Calculated properties

tetragonal AlRuBi₂O₆ (P4/mmm, No. 123)
functional: PBE
DOS near EF (about ±0.2 eV): 0.362 states/eV per atom

monoclinic ordered Si₀.₅Sn₀.₅ (Cm, No. 8)
functional: LAK
remark: doubtful
DOS near EF (about ±0.2 eV): 0.018 states/eV per atom

pyrochlore Ta₂Pb₂O₇, at 6 GPa
functional: MACE-MPA-0 (machine-learned potential)
mean atomic volume: 14 Å³ per atom

rutile (TiO₂), +1.5% biaxial strain in the (001) plane
functional: MACE-MPA-0+D3(BJ) (machine-learned potential)
mean atomic volume: 11 Å³ per atom
expt.: unstrained TiO2 (P42/mnm): volume 10.41 Å³/atom (diffraction)